DFT results

2H-SiC, (112̄0) surface plane, H-capped slab of thickness 10.8 Å; PBE; calculated band gap Eg 2.79 eV; vs lab value: bulk SiC (2H, P63mc): band gap = 3.2 eV
tetragonal perovskite SrZrO₃; SevenNet-0 (machine-learned potential); volume 14.4 Å3/atom; vs lab value: SrZrO3 (Pnma): volume = 13.79 Å³/atom (diffraction)